Calculated properties

When MgZnO2 (alloy, P63mc) is measured, the band gap is 4.5 eV (film). Within DFT-HSE06, MgZnO2 (C222) is found to have a calculated smallest direct gap of 3.735 eV. InAgGeTe₃S (P1, no. 1) was studied in DFT-r2SCAN (remark: doubtful), where its electron effective mass equals 0.63 electron masses. Within DFT-r2SCAN, Mo₈NbTa (Cmmm, no. 65) (+2% biaxial strain in the (001) plane) is found to have a volume of 16.4 Å³ per atom. Within HSE06@PBE, AlNaRb₂F₆ (Fm3̄m, no. 225) (on the lattice of K2NaAlF6) is found to have a calculated band gap of 10.02 eV. Cd3HgS2Te2 (P3m1) (+2% uniaxial strain along [0001], other dimensions held) was studied in DFT-r2SCAN, where its mean distance to the nearest neighbour equals 2.647 Å, its shortest distance from Cd to its first shell of neighbours equals 2.565 Å and its longest distance from Cd to its first shell of neighbours equals 2.880 Å. GaKGe (P6₃/mmc, no. 194) (on the lattice of KGaSi) was studied in DFT-r2SCAN, where its lowest optical phonon at the zone centre (negative if imaginary) equals 41.27 cm⁻¹. Within DFT-PBEsol, TaK₂RbSe₄ (I4̄2m, no. 121) is found to have a hole mass (harmonic mean over directions) of 1.247 m_e and a highest zone-centre vibration of the computed cell of 271.9 cm⁻¹. Within PET-MAD-S 1.6 (machine-learned potential), HfTlKF₆ (P312, no. 149) is found to have an elastic constant C44 of 8.47 GPa, a Poisson's ratio (Hill average) of 0.330, a longitudinal speed of sound in a polycrystal of 2.627 km/s, a transverse speed of sound in a polycrystal of 1.322 km/s and an elastic Debye temperature of 163.6 K. Within DFT-PBEsol, SnSc₂PbO₆ (R3, no. 146) is found to have a volume of 12.9 Å³ per atom. Within DFT-HSE06, ZnKAs (P6₃/mmc, no. 194) is found to have a calculated band gap of 1.10 eV. PtIrSi₂ (Pmc2₁, no. 26) was studied in DFT-HSE06, where its density of states within about 0.2 eV of the Fermi level equals 0.105 states/eV per atom. In experiments on CdP2 (Pna21), a = 9.9, b = 5.408, c = 5.171 Å (diffraction, on the paper's own axes). In experiments on unstrained CdP2 (α, Pna21), the density is 4.19 g/cm³ (single crystal, directly measured density). orthorhombic cadmium diphosphide (+1.2% biaxial strain in the (001) plane) was studied in DFT-HSE06, where its lattice constant a equals 10.06 Å, its lattice constant b equals 5.504 Å, its lattice constant c equals 5.149 Å, its density equals 4.062 g/cm³, its mean distance to the nearest neighbour equals 2.311 Å and its shortest distance from P to its first shell of neighbours equals 2.174 Å. Within DFT-HSE06, Y₂LaNC₂ (P3̄m1, no. 164) (+1% biaxial strain in the (0001) plane) is found to have a lowest optical phonon at the zone centre (negative if imaginary) of 98.76 cm⁻¹. Within DFT-PBEsol, Ga₂ZrHf₃C₂ (P3m1, no. 156) is found to have a lowest optical phonon at the zone centre (negative if imaginary) of 55.20 cm⁻¹, a resistivity from phonons at 300 K (in the basal plane) of 13.66 μΩ cm, a resistivity from phonons at 300 K (along c) of 85.63 μΩ cm, an electron-phonon coupling constant λ of 0.262 and an electrons' mean free path at 300 K of 9.995 nm. MoSTe (C2/m) (on the lattice of HfSTe) was studied in DFT-HSE06, where its calculated band gap equals 0.00 eV. Within DFT-HSE06, MgCu₂I₄ (I4̄2m, no. 121) is found to have a formation energy of -0.78 eV per atom. Sc6NiPd2Zn3 (Cmmm) was studied in DFT-HSE06, where its volume equals 18.1 Å³ per atom. Within rVV10, L12 Ag₃Au (remark: without LO-TO splitting) is found to have a highest zone-center phonon of 154 cm⁻¹. AlCrBi₂O₆ (R3, no. 146) (on the lattice of Bi2CrGaO6) was studied in SevenNet-l3i5 (machine-learned potential) (remark: without LO-TO splitting), where its highest zone-center phonon equals 636 cm⁻¹. SrSc₂O₄ (strontium scandate) (Pnma, no. 62) was studied in DFT-PBEsol, where its formation energy equals -3.45 eV per atom. Within vdW-DF2, Zn₄AgInLa₆ (I4/mmm, no. 139) (+2.4% uniaxial strain along [001]) is found to have a density of states within about 0.4 eV of the Fermi level of 1.127 states/eV per atom, an energy relative to the unstrained cell of 1.850 meV/atom and a uniaxial stress, positive in tension of 0.768 GPa. Rh5Zn (P4/mmm) (+0.8% biaxial strain in the (001) plane) was studied in DFT-r2SCAN, where its volume equals 13.7 Å³ per atom. Pb₂Ge₃C (Cm, no. 8) (at 2 GPa) was studied in DFT-PBEsol, where its calculated band gap equals 0.00 eV. Within TPSS, Cd₄CsP₃ (P4/mmm, no. 123) is found to have a calculated smallest direct gap of 0.617 eV.